Within r2SCAN+SOC, a Li-on-Cu substitution (LiCu) (next to 8 Al and 3 Co) in CoNiCu2Al6 (#156) (1/6 substitution) is found to have an electronic density of states near the Fermi level (within about 0.4 eV) of 0.227 states/eV per atom. Within PBE, CuS2 (Pa-3) is found to have an electronic density of states near the Fermi level (within about 0.4 eV) of 0.492 states/eV per atom. Within WC, the (0 0 1) surface plane of cadmium antimonide (#61) (17.1 Å thick) is found to have an electron affinity (EA) of 3.97 eV. ST12 silicon was studied in Tersoff (force field), where its mean atomic volume equals 19.1 Å3/atom. Experimentally, Si (Fd-3m) has a volume of 20.02 Å³/atom (298 K, diffraction). A two-dimensional crystal of ZrTiBr2 (#156) (2 monolayers) was studied in PBE+D3(BJ), where its cleaving energy equals 0.38 J m-2. Within PBEsol, the (110) surface of B11 TiAg (P4/nmm) (6.1 Å film) is found to have a work function of 4.12 eV. A neutral Hf antisite on the Sn site (HfSn) in Hf2CSn MAX phase (32 atoms/cell) was studied in r2SCAN+rVV10, where its electronic density of states near the Fermi level (within about 0.4 eV) equals 0.403 states/eV per atom. Within r2SCAN, the (11-20) surface plane of TiClF (#194) (8.1 Å thick) is found to have a net magnetic moment μ of 0.33 μB/atom. Within PBEsol, the (0 1 0) surface plane of Pt2GeSi (#11) (5.5 Å thick) is found to have a work function of 4.83 eV. A neutral missing Ba atom (VBa) in cubic perovskite BZO (40 atoms/cell) was studied in PBE (remark: doubtful: the moment doesn't fit the electron count, so bands are partly filled on this k-mesh), where its net μ_spin per cell equals 0.667 Bohr magnetons and its largest local magnetic moment (spin contribution) equals 0.033 Bohr magnetons. A neutral Hf antisite on the Si site (HfSi) (6-fold site) in Hf3Si3P8 (#5) (supercell size: 28 atoms, reference: pure elements) was studied in SCAN (remark: doubtful: it includes the strain energy of another functional's geometry), where its E_form equals -2.58 eV. A neutral N interstitial in rock-salt HfN (Fm-3m) (32-atom cell) was studied in rVV10, where its electronic density of states near the Fermi level (within about 0.4 eV) equals 0.281 states/eV per atom. Within PBEsol, a N-on-O substitution (NO) in titania-II (#60) (1/16 substitution) is found to have a net μ_spin per cell of 1 Bohr magnetons and a largest local magnetic moment (spin contribution) of 0.540 Bohr magnetons. A neutral Se antisite on the Bi site (SeBi) in SnBiSbSe4 (#160) (supercell size: 28 atoms, reference: pure elements) was studied in PBE (remark: doubtful: it includes the strain energy of another functional's geometry), where its E_form equals 1.46 eV. Within rev-vdW-DF2, the (1 0 0) surface plane of C54 titanium digermanide (3.7 Å thick) is found to have an electronic density of states near the Fermi level (within about 0.2 eV) of 0.736 states/eV per atom. Within PET-MAD-S 1.6 (machine-learned potential), a Bi-on-Ge substitution (BiGe) (next to 1 Ge and 3 Sn) in SnGe3 (#156) (1/27 substitution) is found to have a substitution energy of 0.84 eV. A C-on-N substitution (CN) in Sc3NSe3 (#189) (doped with 16.7% carbon) was studied in PBE+D3(BJ), where its electronic density of states near the Fermi level (within about 0.4 eV) equals 0.141 states/eV per atom. NbZrO4 (#115) was studied in PBEsol, where its length of lattice vector a equals 3.559 Å and its c-axis length equals 5.060 Å. Within LDA, the (1 1 0) surface plane of CrAu4 (#87) (13.8 Å thick) (remark: doubtful: it includes the strain energy of another functional's geometry) is found to have a surface energy γ of 1.57 J m-2. Within r2SCAN+D3(BJ)-ATM, a S-on-Cl substitution (SCl) in potassium chloride (#71) (-1% biaxial strain in the (110) plane, 1/16 doping) is found to have a net μ_spin per cell of 1 Bohr magnetons and a largest local magnetic moment (spin contribution) of 0.771 Bohr magnetons. Within rev-vdW-DF2, the (1 1 0) surface plane of zirconium disilicide (#70) (11.0 Å thick) is found to have an electronic density of states near the Fermi level (within about 0.2 eV) of 0.484 states/eV per atom. Zr substituting for Ta in TiTaCo6 (P4/mmm) (1 in 4) was studied in LDA, where its electronic density of states near the Fermi level (within about 0.4 eV) equals 1.224 states/eV per atom. Within PBE, HfZr4N5 (R-3m) is found to have a length of lattice vector a of 3.237 Å and a c-axis length of 39.81 Å. A Se-on-Te substitution (SeTe) in MoSTe (#164) (1/8 substitution) was studied in PBE+D3(BJ), where its computed gap between the highest occupied and lowest unoccupied levels equals 0.080 eV.